Compound; Symmetry; System; Functional; V/N [Å³/atom]; lab value
GaB2NAs2; P3m1; at 3 GPa; MS0; 13; -
Zr₂Ru₃In; No. 123; -; HISS+SOC; 17; -
Ti4Pt4GeSi3; I-42m; -; PBEsol; 17; -
γ-TiAl; P4/mmm; -3% uniaxial strain along [001]; EAM (force field); 17; -
chi-WCo₃; -; -3% (10-10) biaxial strain; r2SCAN; 11; unstrained WCo3 (P63/mmc): volume = 11.69 Å³/atom (diffraction)
Si₃C; No. 160; at p = 2.5 GPa; LDA; 14; -
Ga₃AlP₂Sb₂; No. 160; -; PET-OMAD-S (machine-learned potential); 24; -
PtTe; No. 194; -; HSE06; 22; volume = 19.93 Å³/atom (diffraction)
SrMnGe; P4/nmm; -; PBEsol; 24; volume = 24.26 Å³/atom (diffraction)
NbVPt₂; No. 123; -; PBEsol; 15; -
MoCo; No. 123; -; PET-OMat-S (machine-learned potential); 13; -
Ta₂BeNb₃; No. 166; -; r2SCAN; 17; -
Ca2Mg2AsTe2Cl; Imm2; -; HSE06; 27; -
MgO₂; No. 205; -3% (001) biaxial strain; r2SCAN; 9; -
Heusler TiNi₂Ga; No. 225; -; HSE06; 12; volume = 12.71 Å³/atom (diffraction)
In₂GaAlP₄; No. 160; -; PET-OMAD-S+D3(BJ) (machine-learned potential); 22; -
BaAlGaB2O7; R3; -; PET-OMat-S (machine-learned potential); 16; -
LiAlS₂; No. 122; -; PBEsol; 20; -
AgPt; No. 123; SL with (m, n) = (1, 1); MS-B86bl; 16; -
wurtzite ZnSe; No. 186; -; PET-OMAD-S (machine-learned potential); 22; volume = 22.39 Å³/atom (diffraction)
CaMoB4; P6/mmm; -; SevenNet-0 (machine-learned potential); 10; -
Zn₂InNO₂; No. 36; -; PBE0; 13; -
Sc₃C₂; No. 164; -; r2SCAN+SOC; 17; -
Sc₆Bi₂PS₃; No. 12; -; r2SCAN; 21; -